The point defect Be_Si in SiTa2 (space group I4/mcm) (site fraction 1/8) was studied in PBEsol, where its substitution energy equals 0.73 eV. ordered Ta1.5Nb0.5O5 (space group Pm) was studied in PBEsol, where its volume equals 17.4 Å³/atom. Au4Co3CuIn4 (space group P2/m) was studied in PBEsol, where its formation energy equals 0.02 eV/atom. The (110) surface of AsNiO4 (space group I4_1md) (13.2 Å thin film) was studied in r2SCAN+rVV10, where its largest spin moment on one atom equals 1.001 μB. Within HSE06, the (100) surface of CoNiP2Sr (space group I-4m2) (5.7 Å thin film) is found to have a calculated band gap of 0.00 eV. LaPtAuGa2 (space group Cmme) was studied in SG4, where its density of states within about 0.4 eV of the Fermi level equals 0.589 states/eV per atom. The (10-10) surface of AlCr2 (space group P-3m1) (3.5 Å thin film) was studied in r2SCAN, where its density of states within about 0.2 eV of the Fermi level equals 0.830 states/eV per atom. The (10-11) surface of Ag3CuIn3 (space group P6_3/mmc) (7.6 Å thin film) was studied in HSE06, where its density of states within about 0.2 eV of the Fermi level equals 0.390 states/eV per atom. Within SG4, AgF12NbTa (space group P1) (remark: doubtful: it includes the strain energy of another functional's geometry) is found to have an energy of mixing from Ta2AgF12 and Nb2AgF12 in the P-1 structure of -0.014 meV/atom. A (001) surface slab of YZn3 (~10 Å thick, outermost Zn replaced by Cd) was studied in PBEsol, where its mean distance to the nearest neighbour equals 2.650 Å, its height between the outermost atoms equals 9.001 Å and its distance from a replaced site to the nearest atom of the rest of the film equals 2.679 Å. BaZnO2 (space group Cmcm) was studied in rigid-ion Morse (force field), where its volume equals 15.5 Å³/atom. As measured, BaZnO2 (P3121) has a volume of 16.84 Å³/atom (diffraction). Within optB88-vdW, the point defect V_Se× in AgPd2Se4 (space group Fd-3m) (56-atom supercell, elemental reference states) (remark: doubtful: it includes the strain energy of another functional's geometry) is found to have a formation energy of 1.01 eV. RuCo2Ni (space group R3m) was studied in HSE06 (remark: doubtful: it includes the strain energy of another functional's geometry), where its formation energy equals 0.09 eV/atom. Within PET-OMAD-S (machine-learned potential), the (100) surface of Y2ScAu (space group Imm2) (7.1 Å film) is found to have a surface energy of 1.16 J/m2. Within PET-MAD-S 1.6 (machine-learned potential), the (010) surface of ordered Hg0.2Zn0.8Se0.2Te0.8 (space group Cm) (8.6 Å thin film) is found to have a surface energy of 0.30 J/m2. Within r2SCAN, the point defect O_i× in Mn2O3Ra (space group C2/m) (36-atom supercell, elemental reference states) is found to have a formation energy of -1.72 eV. Within HSE12s, the point defect Br_Cl in a sheet of Cl6HfLi2 (site fraction 1/24) is found to have an electron affinity of 3.45 eV. Cd2Ga2La2Zn (space group Cm) was studied in r2SCAN, where its density of states within about 0.4 eV of the Fermi level equals 0.544 states/eV per atom, its shear modulus (Hill average) equals 30.70 GPa, its Young's modulus (Hill average) equals 79.02 GPa, its energy of mixing from La2Zn3Ga2 and La2Cd3Ga2 in the C2/m structure equals -5.073 meV/atom, its Poisson's ratio (Hill average) equals 0.287 and its longitudinal speed of sound in a polycrystal equals 3.803 km/s. Within SevenNet-0 (machine-learned potential), NbSe5TeTi2 (space group Cm) (remark: doubtful: it includes the strain energy of another functional's geometry) is found to have an energy of mixing from NbTi2Te6 and NbTi2Se6 in the C2/m structure of -14.82 meV/atom. Within optB88-vdW, the point defect Nb_W× in NbSe8TiW2 (space group P-6m2) (36-atom supercell, elemental reference states) (remark: doubtful: it includes the strain energy of another functional's geometry) is found to have a formation energy of -0.94 eV. Within HSE06, the (010) surface of M-type GdTaO4 (space group C2/c) (16.5 Å film) is found to have a largest spin moment on one atom of 6.936 μB. The point defect Sr_Ta in Ba2LaO6Ta (space group R-3) (site fraction 1/4) was studied in r2SCAN, where its calculated widest gap near the Fermi level equals 3.248 eV and its calculated gap between filled and empty levels equals 0.225 eV. Within HSE12s, the point defect Xe_i× in Co3FeMgO8 (space group R-3m) (cell size N_atoms = 26) is found to have a net spin moment of the cell of 6 μB and a largest spin moment on one atom of 4.033 μB. Within HSE06, the (100) surface of ordered In0.8Al0.2N (space group I-4m2) (3.4 Å thin film) is found to have a mean distance to the nearest neighbour of 1.964 Å, a distance between the film's outermost nuclei of 7.772 Å and a shortest distance between two atoms of 1.781 Å.